Pd3Co3Pt2Ni2 [P4mm] by EAM (force field) -> volume per atom 13 Å³/atom
orthorhombic chlorosilane [Cmc2_1] by HSE06+D3 -> volume per atom 17 Å³/atom
tetragonal Ti2SiPTe2 [P-4m2] by LDA -> volume per atom 19 Å³/atom
tetragonal CeCoNiAs2 [P4/nmm] by r2SCAN -> volume per atom 16 Å³/atom
cubic Ba2IrO6 [Fm-3m], +3% (110) biaxial strain by r2SCAN+SOC -> volume per atom 16 Å³/atom
tetragonal Ba4CaO5 [I4/m] by MACE-MPA-0 (machine-learned potential) -> volume per atom 20 Å³/atom
rhombohedral PtAg [R-3m], pressure: 5 GPa by r2SCAN -> volume per atom 16 Å³/atom
rhombohedral HfSeBr2 [R3m] by MACE-MPA-0 (machine-learned potential) -> volume per atom 32 Å³/atom
Fe4Ga3Ge [P4/mmm] by PET-OMat-S (machine-learned potential) -> volume per atom 12 Å³/atom
monoclinic TaMo2W3Al2 [C2] by r2SCAN -> volume per atom 16 Å³/atom
hexagonal MgAuAs [P6_3/mmc] by r2SCAN -> volume per atom 20 Å³/atom
tetragonal CuSnSb2 [I-42d], pressure: 3 GPa by WC -> volume per atom 28 Å³/atom
monoclinic ScAgV2O7 [C2], uniaxial strain ε = -1.6% along [100] by r2SCAN -> volume per atom 14 Å³/atom
triclinic C5H3BrN2Se2 [P1], pressure: 4 GPa by r2SCAN+D3(BJ)-ATM -> volume per atom 12 Å³/atom
L12 Ni3Sn [Pm-3m], +1% biaxial strain in the (001) plane by WC -> volume per atom 13 Å³/atom [experiment: unstrained Ni3Sn (Pm-3m): volume 13.03 Å³/atom (diffraction)]
rhombohedral Sc4Ag2CuAl [R-3m] by r2SCAN+SOC -> volume per atom 19 Å³/atom
orthorhombic TiRu [Imma] by r2SCAN -> volume per atom 15 Å³/atom [experiment: TiRu (Pm-3m): volume 14.47 Å³/atom (diffraction)]
tetragonal SrCrO2 [P4/mmm], -1% (100) biaxial strain by HSE06 -> volume per atom 13 Å³/atom
trigonal Nb2WSi3C6 [P3m1] by PBEsol -> volume per atom 12 Å³/atom
cubic BaCuTiH6 [F-43m] by PET-OMat-S (machine-learned potential) -> volume per atom 13 Å³/atom
tetragonal BaCaSn2O6 [P4/mmm] by AM05 -> volume per atom 14 Å³/atom
rhombohedral YZrTiNi9 [R3m], -1% (0001) biaxial strain by HSE06 -> volume per atom 13 Å³/atom
orthorhombic ZrNb2Ti3Ge2Si [Amm2], -1.2% (010) biaxial strain by PET-OMat-S (machine-learned potential) -> volume per atom 17 Å³/atom
orthorhombic dichromium boride, uniaxial strain ε = +1.5% along [100] by r2SCAN -> volume per atom 9 Å³/atom [experiment: unstrained Cr2B (I4/mcm): volume 9.67 Å³/atom (diffraction)]
rhombohedral PtZr3S6Se2 [R-3m], uniaxial strain ε = -0.8% along [0001] by PET-OMat-S (machine-learned potential) -> volume per atom 23 Å³/atom
tetragonal Ti2Fe3Al [P4/mmm] by PBEsol -> volume per atom 12 Å³/atom
orthorhombic Si2GeSn [Pmm2], +3% (001) biaxial strain by GFN1-xTB (tight binding) -> volume per atom 25 Å³/atom
monoclinic Mn3Ni7 [C2/m] by MACE-MPA-0 (machine-learned potential) (remark: not the ground state) -> volume per atom 12 Å³/atom
tetragonal ZrHfCu [P4/nmm] by SevenNet-l3i5 (machine-learned potential) -> volume per atom 19 Å³/atom
C4H6N2S2Si [Pmmn] by r2SCAN+D3(BJ) -> volume per atom 13 Å³/atom
tetragonal Mo3Re5 [P4/mmm] by PET-OMat-S (machine-learned potential) -> volume per atom 15 Å³/atom
trigonal Zn6CAs2 [P-31m], pressure: 10 GPa by MACE-MPA-0 (machine-learned potential) -> volume per atom 16 Å³/atom